Calculated properties

compound	symmetry	system	functional	remark	V/N [Å^3/atom]	lab value
carborundum	R$\bar{3}$m	-	PET-MAD-S 1.6 (machine-learned potential)	-	10.8	SiC (R3m): volume 10.33 Å³/atom (diffraction)
TlBiTeSe	P4/mmm	-	PBE	-	31.5	-
ordered PbTe$_{0.75}$Se$_{0.25}$	Pm$\bar{3}$m	-	LDA	-	30.8	-
platinum monosilicide	Pm$\bar{3}$m	-	rVV10	-	15.1	PtSi (Pnma): volume 14.79 Å³/atom (diffraction)
YScInN$_{3}$	C2/m	C2/m site ordering, fraction of unlike pairs = 71%	r2SCAN	-	13.0	-
barium iron tantalate	P4/mmm	+3% equibiaxial strain in (001)	PET-OMat-S (machine-learned potential)	not the ground state	14.4	-
HfZrTi2Si8	Amm2	-	PET-OMat-S (machine-learned potential)	-	15.5	-
NaZnHBr$_{2}$	Pmmm	under an applied pressure of 5 GPa	PBE	-	18.5	-
theta-aluminum(III) oxide	-	-	MACE-MPA-0 (machine-learned potential)	-	9.7	volume 9.37 Å³/atom (diffraction)
PbSi5Ge6	P3m1	-	PBEsol	-	22.6	-
BaCdMn$_{2}$O$_{6}$	P$\bar{6}$m2	-	PET-OMat-S (machine-learned potential)	-	13.4	-
Li$_{2}$AgBi	Fm$\bar{3}$m	-	PET-OMat-S (machine-learned potential)	-	19.2	Li2AgBi (F-43m): volume 19.10 Å³/atom (diffraction)
TaNbSe5	I4mm	-	PBEsol	-	38.9	-
ordered MoS$_{1.5}$Se$_{0.5}$	P3m1	-	GFN1-xTB (tight binding)	doubtful: it relaxed to a cell whose proportions differ from the given one's by over 8%	18.5	-
Ti3C2Ge	P63/mmc	-	AM05	-	12.0	-
Ru$_{2}$NiAl$_{3}$	Cmmm	+1.5% equibiaxial strain in (001)	PBEsol	-	13.0	-